According to GGA-PBE, Ba3 O9 Sn1 Ti2 in No. 35 (remark: doubtful: it includes the strain energy of another functional's geometry) has an E_form of -2.74 eV per atom.
According to AM05, MnB2 in P6/mmm (-3.6% biaxial strain in the (11-20) plane) (remark: not the ground state) has a magnetic moment of 0.56 μ_B/atom. In the lab, unstrained MnB2 (AlB2 type, P6/mmm) shows a saturation moment per atom of 0.0833 μB (bulk magnetic measurements).
At the GGA-PBEsol level, Ba1 O6 Sr1 Ti1 Zr1 in No. 25 shows an average electron effective mass of 0.61 m_0.
According to PBE+D3, a 2D sheet of As has an E_vac − E_VBM of 3.99 eV.
According to GGA-PBE, potarite (PdHg) in P4/mmm (+3% biaxial strain in the (001) plane) has a density of states within about 0.2 eV of the Fermi energy of 0.415 states/eV per atom, a ⟨v_F⟩ of 7.358 10⁵ m/s, a strain-induced change in total energy of 7.825 meV per atom and a ⟨σ_∥⟩ (tension positive) of 1.341 GPa.
At the r²SCAN level, Mo1 N2 Ti3 in No. 44 (+3% [001] uniaxial strain) shows a longest N bond length in the first coordination shell of 2.091 Å and an average transverse strain of -0.598 %.
At the PBE+D3(BJ) level, Nb1 S8 V1 W2 in No. 25 (-1.6% equibiaxial strain in (010)) shows an atomic volume of 17.0 Å^3/atom.
At the DFT-LDA level, Pt2 Si3 W1 in No. 26 shows a computed electronic band gap of 0.00 eV.
At the r²SCAN level, Ge4SSe3 in Pmm2 (at 3 GPa) shows a computed electronic band gap of 0.29 eV. In the lab, GeS0.25Se0.75 (alloy, Pnma) shows a band gap of 1.27 eV (nanostructure, diffuse reflectance).
According to GGA-PBEsol, Ca2NbSnO6 in P4/mmm (on the lattice of Pb2NbSnO6) has an average nearest-neighbor distance of 2.190 Å and an average of the 12 shortest interatomic distances from the Ca site of 2.883 Å.
At the WC level, Co3 Fe1 in No. 123 shows a density of states within about 0.2 eV of the Fermi energy of 1.036 states/eV per atom, a ⟨v_F⟩ of 3.217 10⁵ m/s, a spin polarisation in the vicinity of the Fermi level of -65.60 %, a highest spin moment of any atom of 2.541 Bohr magnetons and a structural energy difference relative to the Cmmm form of 3.57 meV per atom.
At the GLLB-SC level, Cd2SSe in Cm (+1.5% shear strain between [100] and [010]) shows a hole effective mass m_h* harmonically averaged over directions of 0.382 m_0.
According to r²SCAN, w-BN in No. 186 (+1.5% [0001] uniaxial strain) has an atomic volume of 6.0 Å^3/atom. As measured, unstrained BN (F-43m) has a volume of 5.91 Å³/atom (diffraction).
At the PET-OMat-S (machine-learned potential) level, Fe2 Mn1 Ni3 in No. 12 shows a bulk modulus of 123 GPa.
At the optB88-vdW level, Ge2 Sb4 Se3 Te5 in No. 160 shows an E_form of -0.04 eV per atom.
At the GGA-PBE level, Ge4 Hf1 Nb1 in No. 22 (+1.5% equibiaxial strain in (001)) shows a density of states within about 0.2 eV of the Fermi energy of 0.327 states/eV per atom, a strain-induced change in total energy of 4.835 meV per atom and a ⟨σ_∥⟩ (tension positive) of 3.142 GPa.
At the HSE06@PBE level, spinel ZnIn2O4 shows a computed electronic band gap of 2.86 eV.
According to GGA-PBE, Al2 Ga1 N3 in No. 156 (-3% equibiaxial strain in (0001)) has a perpendicular strain ε_⊥ along the (0001) normal of 1.469 %.
At the RPBE+D3 level, a 2D sheet of As2 S3 shows an E_vac − E_CBM of 4.51 eV.
According to GW (G0W0@PBE), ordered In0.5Ga0.5P in No. 156 (+4.5% equibiaxial strain in (0001)) has a computed electronic band gap of 0.63 eV. In the lab, unstrained In0.5Ga0.5P (phase not stated) shows a band gap of 1.8 eV.
At the GGA-PBE level, cuprite Cu2O (+3% shear deformation between [001] and [110]) shows a strain-induced change in total energy of 0.292 meV per atom and a σ_shear of 0.224 GPa.
At the GGA-PBEsol level, Ba2 O12 Sc4 Ti1 Zr1 in No. 6 shows an atomic volume of 12.5 Å^3/atom.
According to rVV10, Ge2 Mg1 O5 Si1 in No. 156 has an E_form of -1.65 eV per atom.
At the GGA-PBE level, Ag1 Zr2 in No. 139 (-1% [100] uniaxial strain) shows a computed electronic band gap of 0.00 eV.
According to r²SCAN, Mo2 Ni1 Pt4 Si5 in No. 6 has a computed electronic band gap of 0.00 eV.
At the LAK level, Co1 Pt7 Si8 in No. 6 (remark: doubtful: it includes the strain energy of another functional's geometry) shows an E_form of -0.55 eV per atom.
According to GFN1-xTB (tight binding), ordered Si0.5Ge0.5 in No. 51 (uniaxially strained by +3.6% along [001], zero transverse strain) has a strain-induced change in total energy of 10.20 meV per atom and a uniaxial stress (+ tensile, − compressive) of 3.827 GPa.
According to r²SCAN, Zr2TiVSi4 in Pmm2 (at 12 GPa) has a length of lattice vector a of 3.568 Å, a lattice constant b of 7.221 Å, a c-axis length of 4.666 Å, a mass density of 5.437 g/cm^3, an average nearest-neighbor distance of 2.522 Å and a shortest bond length from V to its first coordination sphere of 2.455 Å.
At the DFT-LDA level, Mo1 S1 Se1 in No. 187 (-1% [11-20] uniaxial strain) shows a hole effective mass m_h* harmonically averaged over directions of 0.836 m_0, a strain-induced change in total energy of 1.239 meV per atom and a uniaxial stress (+ tensile, − compressive) of -2.134 GPa.
According to r²SCAN, O6 Pb1 Sr1 Zr2 in No. 121 has an atomic volume of 14.0 Å^3/atom.
According to GGA-PBE, ordered Mg0.5Zn0.5Se in No. 186 has a length of lattice vector a of 4.144 Å, a c-axis length of 13.59 Å, a mass density of 4.070 g/cm^3 and an average nearest-neighbor distance of 2.512 Å.
At the MACE-MPA-0 (machine-learned potential) level, Ba4 O15 Pb1 Zr5 in No. 123 (remark: without LO-TO splitting) shows a highest-frequency Γ mode without LO–TO splitting of 737 cm^-1.